Simulation summary

[GGA-PBE] OSTa (Cmmm, No. 65): V/N = 16 Å³ per atom
[MACE-MPA-0 (machine-learned potential)] NaP (P4/mmm): V/N = 18 Å³ per atom; vs experimental value: NaP (P212121): volume 21.60 Å³/atom (diffraction)
[GGA-PBEsol] IrRh (P-3m1, No. 164): V/N = 14 Å³ per atom
[EAM (force field)] CoFe (R-3m, No. 166): V/N = 11 Å³ per atom; vs experimental value: CoFe (Pm-3m): volume 11.66 Å³/atom (diffraction)